DFT results

Hf2Ge (space group I4/mcm, tetragonal) by HISS => near-Fermi-level density of states (DOS, window half-width ≈ 0.2 eV) 0.318 states/eV per atom
Ca2SnS3 (space group P-3m1, trigonal) by PBEsol (remark: without LO-TO splitting) => highest Γ-point phonon frequency 297 1/cm
Sb4S5 (space group P21, monoclinic) by MACE-MPA-0+D3(BJ) (machine-learned potential) (remark: doubtful: it relaxed to a cell whose proportions differ from the given one's by over 8%; without LO-TO splitting) => highest Γ-point phonon frequency 334 1/cm
V2Pt3Zn (space group P4/mmm, tetragonal), under uniaxial strain of -1.5% in the [001] direction by r²SCAN => lowest zone-center optical phonon frequency (negative if imaginary) 69.04 1/cm
BaPt5 (space group P6/mmm, hexagonal) by OFR2 => cell volume per atom 19 Å3/atom
In4GaP4As (space group I-4m2, tetragonal), at 1 GPa by PBEsol => lowest zone-center optical phonon frequency (negative if imaginary) 44.66 1/cm
PtCu2 (space group I4/mmm) by LDA => calculated energy gap 0.0 eV
InAlP2 (space group P-4m2, tetragonal), at 1 GPa by DD-r²SCANH => calculated energy gap 2.3 eV [observed: In0.5Al0.5P (zincblende random alloy, F-43m): smallest direct gap 2.6 eV (film, low-temperature optical absorption)]
indium pyrosilicate (In2Si2O7) (space group C2/m, monoclinic), under uniaxial strain of -0.8% in the [010] direction by HSE06 => calculated energy gap 4.7 eV
ZnCd3As4P4 (space group P1) by HSE06 => cell volume per atom 23 Å3/atom
LuMgNO (space group P4/mmm, tetragonal) by PBEsol => E_form -2.2 eV/atom
Mg2HgZnTe2Se2 (space group Pmm2, orthorhombic) by LDA => incompressibility 49 GPa
Cs3YNb2O8 (space group P-3m1, trigonal) by LDA (remark: doubtful: it includes the strain energy of another functional's geometry) => E_form -2.9 eV/atom
Hf2SnS4TeSe (space group Cm, monoclinic), under +3.38% shear between [100] and [010] by BEEF-vdW => near-Fermi-level density of states (DOS, window half-width ≈ 0.2 eV) 0.226 states/eV per atom, strain-induced change in total energy 0.754 meV atom⁻¹, shear component of the stress tensor 0.259 GPa
CaLa2SbN (space group P4/mmm) by r²SCAN => ρλ along the c-axis 14.72 10⁻¹⁶ Ω m²
IrPdO4 (space group Cmmm), +1.5% biaxial strain in the (001) plane by PBEsol (remark: doubtful) => cell volume per atom 11 Å3/atom
Ba3Lu2O6 (space group I4/mmm, tetragonal) by PET-MAD-S 1.6 (machine-learned potential) (remark: without LO-TO splitting) => highest Γ-point phonon frequency 578 1/cm
Cd4SnTe5 (space group R3m, rhombohedral), in the unit cell of Cd4ZnTe5 by HSE06 => calculated smallest valence-to-conduction band gap at the same k-point 1.719 eV
In3Al2P2As3 (space group Imm2, orthorhombic) by HSE06 => calculated energy gap 1.5 eV
Ni9CdIn2 (space group P-3m1, trigonal), in the unit cell of Pt9CdIn2 by HISS => calculated energy gap 0.0 eV
CaRh3GaGe (space group P-6m2, hexagonal) by PBEsol => near-Fermi-level density of states (DOS, window half-width ≈ 0.4 eV) 0.488 states/eV per atom
BaMgSb (space group I4/mmm, tetragonal) by PET-OMat-S (machine-learned potential) => incompressibility 30 GPa
Ta3In (space group P4/mmm, tetragonal), under uniaxial strain of +2.4% in the [001] direction by r²SCAN => ρph(300 K) in the ab plane 22.06 μΩ-cm, phonon resistivity ρph parallel to c at T = 300 K 63.87 μΩ-cm, λe-ph 0.351, 300 K electron mean free path 6.280 nm
HfRu2Sn (space group Fm-3m, cubic), in the unit cell of TiRu2Sn by r²SCAN+SOC => near-Fermi-level density of states (DOS, window half-width ≈ 0.2 eV) 0.083 states/eV per atom